Computed values

Calculations on the Heusler Ru2VGa(331) surface with DFT (r2SCAN) yield a surface formation energy of 2.87 J m-2.
Calculations on Co9Ge (space group Cmmm) with DFT (r2SCAN) yield an atomic volume of 11.1 Å³/atom.
With DFT (r2SCAN), we obtain for Co2Ge (space group Cmcm) a magnetic moment of 0.94 Bohr magnetons per atom.
With DFT (PBEsol), we obtain for the (101) surface of LaNb3O9 (space group Pna21) a surface formation energy of 0.79 J m-2.
With r²SCAN+rVV10, we obtain for the neutral Zn vacancy in orthorhombic Rb2CdZnH2Te2 (space group Pmc21) (Zn-rich limit) an energy of formation of 1.49 eV.
Calculations on orthorhombic RaGe4O9 (space group Pna21) with hybrid DFT (HSE06) yield a theoretical energy band gap of 4.91 eV.
Calculations on tetragonal Ba2ThTaO6 (space group I4/m) with DFT (r2SCAN) yield a theoretical energy band gap of 0.00 eV.
Calculations on trigonal Si2C2H (space group P-3m1) with r²SCAN+rVV10 yield a ΔEf of -0.22 eV per atom.
Calculations on dimorphite (As4S3) (space group Pnma) with r²SCAN+rVV10 yield an atomic volume of 26.1 Å³/atom. When As4S3 (Pnma) is measured, the volume is 26.28 Å³/atom (diffraction).
Calculations on the trigonal Na2PdPtIn(0001) surface (space group P3m1) with RPBE (remark: on the second side of (0001), C next to Na and Pt, O to In and Na) yield a RPBE energy of CO2 fragments coadsorbed on neighboring sites of 0.49 eV.
Calculations on tetragonal Ba2Th2ScSb3S2 (space group I4/mmm) with r²SCAN+rVV10 yield a crystallographic density Dx of 6.54 g/cm³, a ΔE vs. competing phases of 52 meV per atom, a cohesive energy of the solid of 5.18 eV per atom and a Fermi-level density of states of 0.38 per eV per atom.
Calculations on SrGeN2 (space group Pbca) with DFT (r2SCAN) yield a ΔEf of -0.69 eV per atom.